crystal, symmetry, case, method, remark, result, lab value
GaZnCuO3, "P3m1, No. 156", -, optB88-vdW, doubtful: it includes the strain energy of another functional's geometry, formation enthalpy -1.4 eV per atom, -
F, "Cmce, No. 64", pressurized to 6 GPa, HSE06+D3, -, theoretical smallest direct gap 6.196 eV, -
NiCo4Rh, "P3m1, No. 156", -, DFT-LDA, -, net spin moment 1.2 μB per atom, -
1T-NbS2, -, +1.2% uniaxial strain parallel to [1-100], r2SCAN+D3(BJ), -, average volume per atom 19 Å3/atom, -
Ga2AuAgTe8, "P-1, No. 2", -, PET-MAD-S 1.6 (machine-learned potential), without LO-TO splitting, maximum zone-center phonon frequency (no LO-TO splitting) 166 cm⁻¹, -
PuSi, "Fm-3m, No. 225", -, HSE06 hybrid DFT, not the ground state, net spin moment 2.5 μB per atom, PuSi (Pnma): saturation moment per atom 0.165 μB (saturation magnetisation)
Ta2O5, Pmma, -, HSE06 hybrid DFT, -, theoretical band gap Eg 3.4 eV, "Ta2O5 (Amm2): band gap 4.0 eV (powder, diffuse reflectance)"
Hg2Ge2SeS, "Fmm2, No. 42", -, SCAN+rVV10, doubtful: it includes the strain energy of another functional's geometry, formation enthalpy -0.1 eV per atom, -